Band gap: calculated and measured

LaGe5 (Immm): calculated: DFT (PBEsol) 0.00 eV; hybrid DFT (HSE06) 0.00 eV; DFT (r2SCAN) 0.00 eV | experiment: 0 eV (a metal, no gap)
CePt5 (P6/mmm): calculated: WC 0.00 eV; DFT (PBEsol) 0.00 eV; DFT (r2SCAN) 0.00 eV | experiment: 0 eV (a metal, no gap)
rock-salt LiBr (Fm-3m): calculated: GW (G0W0 from PBEsol) 7.23 eV; DFT (r2SCAN) 5.87 eV; DFT (PBEsol) 4.98 eV | experiment: 7.9 eV; 7.6 eV (NaCl structure); 7.95 eV (NaCl structure)
InPS4 (I-4): calculated: GW (G0W0 from PBE) 3.55 eV; DFT (r2SCAN) 2.87 eV; hybrid DFT (HSE06) 3.49 eV | experiment: 3.44 eV
ilmenite CdSnO3: calculated: DFT (PBE) 1.11 eV; GW (G0W0 from HSE06) 3.11 eV; PBE0 3.49 eV | experiment: 3.07 eV (ilmenite)
cubic BaF2 (Fm-3m): calculated: DFT (r2SCAN) 7.41 eV; GW (G0W0 from PBEsol) 9.77 eV; DFT-LDA 6.66 eV | experiment: 10.5 eV; 10.6 eV (probably a direct gap, at 298 K, by two-photon absorption); 11.0 eV (cubic fluorite)
Ni3B (Pnma): calculated: DFT (PBE) 0.00 eV; SCAN 0.00 eV; DFT (PBEsol) 0.00 eV | experiment: 0 eV (a metal, no gap)
MgZn2-type ScRe2: calculated: DFT (PBEsol) 0.00 eV; DFT (PBE) 0.00 eV; DFT (r2SCAN) 0.00 eV | experiment: 0 eV (MgZn2 type, a metal, no gap)
ThBe13 (Fm-3c): calculated: DFT (r2SCAN) 0.00 eV | experiment: 0 eV (a metal, no gap)
cubic BN: calculated: DFT (PBEsol) 4.29 eV; GW (G0W0 from LDA) 6.24 eV; DFT (r2SCAN) 4.98 eV | experiment: 6.0 eV (cubic (zincblende), indirect); 6.4 eV (cubic); 6.3 eV (zincblende, single crystal, indirect, band edge emission)
rock-salt ScAs (Fm-3m): calculated: DFT (PBE) 0.00 eV; DFT (PBEsol) 0.00 eV; DFT-LDA 0.00 eV | experiment: 0 eV (metallic, no gap)
LiGe2N3 (Cmc21): calculated: hybrid DFT (HSE06) 4.38 eV; optB86b-vdW 2.82 eV; DFT-LDA 2.99 eV | experiment: 4.16 eV; 3.9 eV (optical gap, at room temperature, by diffuse reflectance, on a powder)